Computed values

Within hybrid DFT (HSE06), Al2Te2Se (Imm2) is found to have a computed energy gap of 2.70 eV.
w-BN (P63mc) was studied in hybrid DFT (HSE06), where its computed energy gap equals 6.53 eV. When BN (hexagonal, P63/mmc) is measured, the band gap is 6.4 eV (approximate).
Within DFT (r2SCAN), monoclinic Na3InZrSiO4(PO4)2 (Cc) is found to have a computed energy gap of 4.64 eV.
Within r²SCAN+rVV10, tetragonal AgZn2InTe4 (I-42m) is found to have a computed energy gap of 1.08 eV.
Within DD-RSH-CAM, Cl (Cmce) is found to have a computed energy gap of 5.11 eV.
orthorhombic CsPO2F2 (Pnma) was studied in hybrid DFT (HSE06), where its computed energy gap equals 7.25 eV.
tetragonal Na3PS4 was studied in hybrid DFT (HSE06), where its computed energy gap equals 3.33 eV. In the lab, Na3PS4 (P-421c) shows a band gap of 4.05 eV (powder, UV-vis diffuse reflectance).
monoclinic BaSF (C2/m) was studied in hybrid DFT (HSE06), where its computed energy gap equals 3.65 eV. As measured, it has a band gap of 2.7 eV (optical reflectance).
Within hybrid DFT (HSE06), K2LiMnH6 (Fm-3m) is found to have a computed energy gap of 0.00 eV.
Within DFT (r2SCAN), orthorhombic HfTa3Si2 (Fmm2) is found to have a computed energy gap of 0.00 eV.
orthorhombic ScAl3N4 (Amm2) was studied in hybrid DFT (HSE06), where its computed energy gap equals 4.13 eV.
cubic Mg3ZnTe4 (P-43m) was studied in hybrid DFT (HSE06), where its computed energy gap equals 2.82 eV.